Within MACE-MPA-0 (machine-learned potential), chalcopyrite CuGaSe2 [I-42d] (+2% biaxial strain in the (001) plane) is found to have an energy relative to the unstrained cell of 3.734 meV/atom and a mean in-plane stress, positive in tension of 1.289 GPa.

ordered Ta₀.₅Nb₀.₅N [P6̄m2, hexagonal] (+1.2% biaxial strain in the (10-10) plane) was studied in PET-OMat-S (machine-learned potential), where its energy relative to the unstrained cell equals 5.884 meV/atom and its mean in-plane stress, positive in tension equals 7.142 GPa.

Within PBE+D3(BJ), cristobalite-like BPO₄ (-1% biaxial strain in the (001) plane) is found to have an energy relative to the unstrained cell of 0.591 meV/atom and a mean in-plane stress, positive in tension of -0.850 GPa.

Within DFT-PBEsol, Sc₂F₃Cl₃ [P6̄m2, hexagonal] (remark: doubtful) is found to have a mean distance to the nearest neighbour of 2.310 Å, a lattice constant a of 4.375 Å, a lattice constant c of 7.360 Å and a mean distance from the Sc site to its 5 nearest neighbours of 2.411 Å.

Within r²SCANh, Mg3CdZn4O8 [Pm] (-2% uniaxial strain along [001]) is found to have a calculated smallest direct gap of 2.237 eV.

Within DFT-PBEsol, La₂CoO₄ [I4/mmm, tetragonal] (-1% biaxial strain in the (001) plane) is found to have a strain normal to the (001) plane of 0.859 %.

In₅AlP₆ [P4̄m2, tetragonal] was studied in DFT-PBE, where its volume equals 25.4 Å³ per atom.

CdSiAsF [P3m1, trigonal] was studied in rev-vdW-DF2, where its formation energy equals -0.49 eV per atom.

MoVSe4 [P-6m2] was studied in DFT (r2SCAN), where its largest spin moment on one atom equals 1.067 μB.

Within DFT-PBE, ST12 Ge is found to have a volume of 21.6 Å³ per atom. Experimentally, it has a volume of 20.45 Å³/atom (diffraction).

Within DFT-PBEsol, tetragonal SnTiO3 [P4mm] is found to have a hole mass (harmonic mean over directions) of 0.458 m_e, a shear modulus (Hill average) of 38.43 GPa, a Young's modulus (Hill average) of 98.81 GPa, an elastic constant C11 of 198.5 GPa and an elastic constant C12 of 89.68 GPa.

Within DFT (LDA), Pb₂SnTiO₆ [P2₁/c, monoclinic] (remark: doubtful) is found to have an electron effective mass of 0.65 electron masses.

Within PET-OMAD-S (machine-learned potential), ordered Na₀.₅Li₀.₅C [Imm2, orthorhombic] (+1% biaxial strain in the (010) plane) is found to have an energy relative to the unstrained cell of 0.420 meV/atom and a mean in-plane stress, positive in tension of 0.466 GPa.

Ti₂NbS₂Se₄ [P3m1, trigonal] was studied in DFT-PBE, where its density of states within about 0.2 eV of the Fermi level equals 0.410 states/eV per atom.

Na6Li2CrO6 [R-3] was studied in DFT (r2SCAN), where its magnetic moment equals 0.13 μB per atom.

BAlP₂ [P4̄m2, tetragonal] was studied in DFT-PBE, where its bulk modulus equals 110 GPa.